Compound & Symmetry & Case & Theory & V/N [Å3/atom] & measured \\
\hline
KGaSe2 & I-42d & - & PET-OMat-S (machine-learned potential) & 30.4 & - \\
Ti7CN6 & R-3m & -1.2% uniaxial strain along [1-100] & DFT (PBEsol) & 9.3 & - \\
hcp palladium & - & +1% biaxial strain in the (10-10) plane & DFT (r2SCAN) & 15.2 & unstrained Pd (Fm-3m): volume 14.75 Å³/atom (diffraction) \\
In4GeO8 & C2/m & - & DFT (LDA) & 12.9 & - \\
MgZnO2 & P-4m2 & +1% biaxial strain in the (001) plane & SCAN & 11.7 & - \\
YSc3AlN5 & Imm2 & -1.2% biaxial strain in the (010) plane & DFT (r2SCAN) & 11.3 & - \\
In2AlAs2Sb & Imm2 & - & PET-OMAD-S (machine-learned potential) & 28.4 & - \\
ordered Ge1.5Si1.5N4 & C2 & -1% biaxial strain in the (100) plane & DFT (PBEsol) & 10.3 & - \\
TaAlN2 & P-6 & - & DFT (PBE) & 10.8 & - \\
TaWMoSi6 & Cm & - & DFT (LDA) & 13.4 & - \\
Co3PdGeSi3 & R3 & -1.2% uniaxial strain along [0001] & MACE-MPA-0 (machine-learned potential) & 11.9 & - \\
LaGa2 & P6/mmm & +0.75% biaxial strain in the (0001) plane & DFT (PBEsol) & 23.5 & unstrained LaGa2 (P6/mmm): volume 23.79 Å³/atom (diffraction) \\
ordered WGe0.5Si1.5 & Amm2 & -1% uniaxial strain along [100] & MACE-MPA-0 (machine-learned potential) & 13.8 & - \\
IrPd7Ge2Si6 & Pm & - & DFT (r2SCAN) & 15.0 & - \\
Gd2Au2GaAs & P-6m2 & - & SevenNet-0 (machine-learned potential) & 22.1 & - \\
CaFeIn4 & Cmcm & - & DFT (PBE) & 23.9 & - \\
LiIrAl2 & Fm-3m & - & DFT (PBE) & 13.9 & volume 13.54 Å³/atom (diffraction) \\
simple cubic Ge & Pm-3m & - & MACE-MPA-0 (machine-learned potential) & 19.9 & Ge (Fd-3m): volume 22.64 Å³/atom (298 K, diffraction) \\
AuCuSnBi & P2/m & -1.6% uniaxial strain along [010] & DFT (PBE) & 22.8 & - \\
hexagonal diamond Si & P63/mmc & +1% biaxial strain in the (10-10) plane & PET-OMAD-S (machine-learned potential) & 20.3 & unstrained Si (Fd-3m): volume 20.02 Å³/atom (300 K, diffraction) \\
Na3SbO3 & I-43m & at 3 GPa & DFT (PBE) & 14.9 & - \\
ordered GaSe0.75S0.25 & P3m1 & - & PET-OMat-S+D3(BJ) (machine-learned potential) & 23.7 & - \\
Ca3Zn4Sb4 & Immm & - & PET-OMAD-S (machine-learned potential) & 23.7 & - \\
BaHfGe2Cl & Cc & +2.4% uniaxial strain along [100] & DFT (r2SCAN) & 26.9 & - \\
In8N5As3 & Pm & - & DFT (LDA) & 19.1 & - \\
GaAl3PSb3 & Cm & - & DFT (PBEsol) & 26.7 & - \\
FeCo2NiB4 & Amm2 & - & DFT (PBEsol) & 7.7 & - \\
MgZn3Se4 & Pm-3m & - & DFT (PBE) & 19.8 & - \\
ordered InAs0.75Sb0.25 & Cm & - & DFT (PBEsol) & 29.8 & - \\
NiAs-type NiBi & P63/mmc & -0.8% biaxial strain in the (11-20) plane & DFT (PBEsol) & 18.7 & - \\
RuSe2 & Pa-3 & - & DFT (r2SCAN) & 17.7 & volume 17.42 Å³/atom (diffraction) \\
CdGeNAs & P3m1 & - & DFT (PBE) & 20.1 & - \\